Calculated properties

Bi2O6Sr (P-31m, trigonal) / HSE06 (remark: without LO-TO splitting) / highest Γ-point phonon frequency: 598 cm^-1
BrF2Na (P63/mmc, hexagonal), P = 16 GPa / PET-OMAD-S (machine-learned potential) (remark: without LO-TO splitting) / highest Γ-point phonon frequency: 613 cm^-1
ordered ZnS0.4Te0.6 (I-4m2, tetragonal) / Stillinger-Weber (force field) (remark: without LO-TO splitting) / highest Γ-point phonon frequency: 431 cm^-1
P2Zn (P-3m1, trigonal), constrained to the HgP2 lattice / rVV10 (remark: without LO-TO splitting) / highest Γ-point phonon frequency: 506 cm^-1
S3Sb2 (R-3m, rhombohedral) / rVV10 (remark: without LO-TO splitting) / highest Γ-point phonon frequency: 272 cm^-1
LaAg2Ga2 (I4/mmm) / HSE12s (remark: without LO-TO splitting) / highest Γ-point phonon frequency: 221 cm^-1
H (I4/mmm, tetragonal) / LDA (remark: without LO-TO splitting) / highest Γ-point phonon frequency: 4079 cm^-1 [expt.: H2 (P63/mmc): highest zone-centre phonon 4150 cm⁻¹ (coherent Raman spectroscopy of the Q1(0) vibron)]
CoGa2Nb (P4/mmm, tetragonal) / PET-OMat-S (machine-learned potential) (remark: without LO-TO splitting) / highest Γ-point phonon frequency: 240 cm^-1
low-pressure BMg3N3, biaxially strained by +1.5% in the (0001) plane / rVV10 (remark: without LO-TO splitting) / highest Γ-point phonon frequency: 1777 cm^-1
F6GaLa (R-3, rhombohedral) / r²SCAN (remark: doubtful; without LO-TO splitting) / highest Γ-point phonon frequency: 626 cm^-1
GaSbTi (P4/nmm, tetragonal) / PET-OMat-S (machine-learned potential) (remark: without LO-TO splitting) / highest Γ-point phonon frequency: 249 cm^-1
MgNScY2 (P4/mmm, tetragonal) / HSE06 (remark: without LO-TO splitting) / highest Γ-point phonon frequency: 404 cm^-1
BaC2Fe2 (I4/mmm, tetragonal), biaxially strained by -3% in the (001) plane / PBEsol (remark: without LO-TO splitting) / highest Γ-point phonon frequency: 644 cm^-1
MoNi2 (Immm, orthorhombic), constrained to the MoPt2 lattice / HSE06 (remark: without LO-TO splitting) / highest Γ-point phonon frequency: 151 cm^-1
ClI2Rb3 (P-3m1, trigonal) / r²SCAN (remark: without LO-TO splitting) / highest Γ-point phonon frequency: 123 cm^-1
Al3CoNiPt (P4mm, tetragonal) / PBEsol (remark: without LO-TO splitting) / highest Γ-point phonon frequency: 367 cm^-1
Ga4PSb3 (P3m1), on the lattice of In4PSb3 / r²SCAN (remark: without LO-TO splitting) / highest Γ-point phonon frequency: 272 cm^-1
Ga2In3Rh (Immm, orthorhombic) / PBEsol (remark: without LO-TO splitting) / highest Γ-point phonon frequency: 196 cm^-1
AlC2Hf4Ti (P-6m2, hexagonal) / PBEsol (remark: without LO-TO splitting) / highest Γ-point phonon frequency: 595 cm^-1
C2N2NbZr3 (Cmmm, orthorhombic) / PET-OMAD-S (machine-learned potential) (remark: without LO-TO splitting) / highest Γ-point phonon frequency: 620 cm^-1
GeNiTi (Pnma, orthorhombic), uniaxially strained by -2% along [010] / r²SCAN (remark: without LO-TO splitting) / highest Γ-point phonon frequency: 318 cm^-1
Co6Sn3TiV2 (Immm, orthorhombic), P = 16 GPa / r²SCAN (remark: without LO-TO splitting) / highest Γ-point phonon frequency: 311 cm^-1
AsCl4FFr2O (I4mm, tetragonal), uniaxially strained by -2.4% along [001] / HSEsol (remark: without LO-TO splitting) / highest Γ-point phonon frequency: 876 cm^-1
AgRhS2 (R3m, rhombohedral) / PBEsol (remark: without LO-TO splitting) / highest Γ-point phonon frequency: 389 cm^-1
Ge5Se5SnTe (P3m1, trigonal), P = 1 GPa / PET-OMAD-S (machine-learned potential) (remark: without LO-TO splitting) / highest Γ-point phonon frequency: 194 cm^-1
La2Cu2Zn (Immm) / PBEsol (remark: without LO-TO splitting) / highest Γ-point phonon frequency: 202 cm^-1
NbRb3SeTe3 (R3m, rhombohedral), biaxially strained by -2.4% in the (0001) plane / r²SCAN (remark: without LO-TO splitting) / highest Γ-point phonon frequency: 315 cm^-1
AuRhCu2 (P4/mmm) / HSE06 (remark: doubtful: it relaxed to a cell whose proportions differ from the given one's by over 8%; without LO-TO splitting) / highest Γ-point phonon frequency: 228 cm^-1
Ag4Cu2Ga (I4/mmm, tetragonal) / PET-OMat-S (machine-learned potential) (remark: without LO-TO splitting) / highest Γ-point phonon frequency: 201 cm^-1
Cl6CsMgSb (P312, trigonal) / PBEsol (remark: without LO-TO splitting) / highest Γ-point phonon frequency: 295 cm^-1
YInO3 (Pnma), +3% biaxial strain in the (001) plane / r²SCAN (remark: without LO-TO splitting) / highest Γ-point phonon frequency: 605 cm^-1 [expt.: unstrained YInO3 (P63cm): highest zone-centre phonon 611 cm⁻¹ (powder, 295 K, Raman)]
O5SeTi6 (P-62m, hexagonal) / GFN1-xTB (tight binding) (remark: without LO-TO splitting) / highest Γ-point phonon frequency: 354 cm^-1